Simulation summary

PBE gives the (100) surface of Cd3Hg2SeTe4 [I-4m2] (9.3 Å film) a surface energy per unit area of 0.17 J/m².
PBE+D3(BJ) gives Ga incorporated on the Si sublattice (Ga_Si) in α-ThSi2-type lanthanum disilicide [I41/amd, tetragonal] (1 out of 20) (remark: doubtful: it includes the strain energy of another functional's geometry) a ΔE_sub of -0.20 eV.
PBEsol predicts that α-LiAlO2 [R-3m] has a theoretical E_gap of 6.37 eV.
rev-vdW-DF2 predicts that a sheet of CrSiTe3 [R-3] (1 layer) has a cleavage energy of 0.32 J/m².
PBEsol predicts that a neutral S monovacancy (V_S) in zirconium carbosulfide MAX phase (32-atom cell, chemical potentials of the pure elements) has an E_f of 4.34 eV.
PBE gives Cu2ScInW4O16 [C2, monoclinic] an average volume per atom of 11.9 Å³ per atom.
rVV10 gives the (11-20) surface of Li2SnN2 [P-3m1] (9.8 Å film) an E_vac − E_VBM of 4.56 eV.
PBE+D3(BJ) predicts that K3Cl2Br(001) surface [Immm, orthorhombic] (13.8-Å-thick slab) has a surface energy per unit area of 0.46 J/m².
HSE06 predicts that the (001) surface of monoclinic HfO2 [P21/c] (7.8 Å film) has an E_vac − E_VBM of 8.30 eV.
LDA gives β-germanium(IV) nitride(0001) surface [P63/m, hexagonal] (6.2-Å-thick slab) (remark: doubtful: it includes the strain energy of another functional's geometry) a surface energy per unit area of 2.30 J/m².
r2SCAN gives Zr2SiGe [Pmn21, orthorhombic] a density of states within about 0.2 eV of the Fermi energy of 0.219 states/eV per atom.
HSE06 gives the (10-10) surface of PbSnS2 [R-3m] (7.3 Å film) a theoretical E_gap of 1.32 eV. Measurements on bulk PbSnS2 (Pnma) find an optical gap of 1.05 eV.
RPBE gives a (110) slab of Fe-Pt-Ni compound FePt2Ni [Pmmm, orthorhombic] (8.6-Å-thick slab) (remark: doubtful: it includes the strain energy of another functional's geometry) a surface energy per unit area of 1.66 J/m².
HSE06@PBE predicts that NaO3Cl(001) surface [P21/m, monoclinic] (12.4-Å-thick slab) has a theoretical minimum vertical band gap of 6.785 eV.
PET-MAD-S 1.6 (machine-learned potential) predicts that CuGaSSe [P3m1] has an elastic stiffness c44 of 24.32 GPa, a polycrystalline Poisson's ratio ν (Hill average) of 0.334, a longitudinal wave speed c_L in a polycrystal of 4.596 km s⁻¹, a transverse acoustic velocity v_T in polycrystalline form of 2.296 km s⁻¹ and a Debye temperature from elastic constants of 279.7 K.
PBEsol predicts that Pb2SSe(11-20) surface [R-3m, rhombohedral] (8.5-Å-thick slab) has a conduction band minimum below the vacuum level of 3.53 eV.
PBEsol predicts that C substituting for Si (site 3 of 3) in open-framework Si (Si24) [Cmcm] (1 in 36) has an a of 3.775 angstrom, a lattice constant b of 10.58 angstrom, a lattice constant c of 12.53 angstrom, an average of the 4 shortest interatomic distances from the doping site of 1.974 angstrom and a relative change in volume per atom of -3.358 %.
LDA gives c-boron nitride an incompressibility of 394 GPa. When it is measured, the bulk modulus is 387 GPa (cubic).
PET-OMAD-S (machine-learned potential) predicts that silver indium telluride [R3m, rhombohedral] has an elastic stiffness c44 of 8.46 GPa, a polycrystalline Poisson's ratio ν (Hill average) of 0.378, a longitudinal wave speed c_L in a polycrystal of 3.012 km s⁻¹, a transverse acoustic velocity v_T in polycrystalline form of 1.333 km s⁻¹ and a Debye temperature from elastic constants of 139.2 K. Experiment gives AgInTe2 (I-42d) a longitudinal speed of sound of 3.12 km/s (at room temperature, by ultrasonic pulse-echo, on a polycrystal) and a transverse speed of sound of 1.5 km/s (at room temperature, by ultrasonic pulse-echo, on a polycrystal). Experiment gives AgInTe2 (chalcopyrite, I-42d) a Debye temperature of 156 K (calorimetric, 0 K value, low-temperature specific heat).
PBE gives the (100) surface of Ag2CuSn [Pmn21] (4.6 Å film) (remark: doubtful: it includes the strain energy of another functional's geometry) a surface energy per unit area of 0.63 J/m².
r2SCAN gives TaW [P2/m] a shortest interatomic distance d_min of 2.723 angstrom.
PBEsol predicts that a (100) slab of platinum nickel silicide (PtNiSi2) [Pmn21, orthorhombic] (3.5-Å-thick slab) has a work function φ of 4.58 eV.
PBE predicts that a two-dimensional structure of Ge5S7Se3 (remark: doubtful) has an E_vac − E_VBM of 5.77 eV.
LDA gives S incorporated on the N sublattice (S_N) (site 2 of 4) in GeSi2N4 [P21/m, monoclinic] (1 out of 16) a theoretical largest E_g near the Fermi energy of 2.923 eV and a theoretical energy separation between the highest filled and lowest empty states of 0.000 eV.
PET-MAD-S 1.6+D3(BJ) (machine-learned potential) gives indium gallium arsenide (InGa2As3) [Imm2, orthorhombic] an average volume per atom of 24.2 Å³ per atom.
PBE gives a (111) thin film of cobalt (thickness of about 14 Å, with substitution of the outermost Co by Pt) a theoretical E_gap of 0.00 eV.
r2SCAN gives Al substituting for Si (site 2 of 3) in SnGe2Si3N8 [Pm] (1 in 9) a ΔE_sub of 0.67 eV.
PET-OMAD-S (machine-learned potential) predicts that orthorhombic osmium diboride(100) surface [Pmmn, orthorhombic] (8.7-Å-thick slab) has a surface energy per unit area of 2.72 J/m².
LDA predicts that a neutral S-on-Mg antisite (S_Mg) (site 3 of 3) in magnesium zinc sulfide (Mg6ZnS7) [R-3m, rhombohedral] (42-atom cell, chemical potentials of the pure elements) (remark: doubtful: it includes the strain energy of another functional's geometry) has an E_f of 5.27 eV.
r2SCAN predicts that cubic double perovskite Ba2CaMoO6(110) surface (11.8-Å-thick slab) has an E_vac − E_VBM of 5.12 eV.
PBE predicts that magnesium metasilicate(001) surface [C2/m, monoclinic] (5.6-Å-thick slab) has a mean distance to the closest neighbouring atom of 1.698 angstrom, a z_max − z_min of the slab's atomic positions of 4.332 angstrom and a shortest interatomic distance d_min of 1.592 angstrom.
PBEsol gives the (110) surface of FeCoNi2 [Pmmm] (8.0 Å film) a density of states within about 0.2 eV of the Fermi energy of 0.935 states/eV per atom, a spin polarization near the Fermi level of -65.05 % and a largest local magnetic moment (spin contribution) of 2.799 μ_B.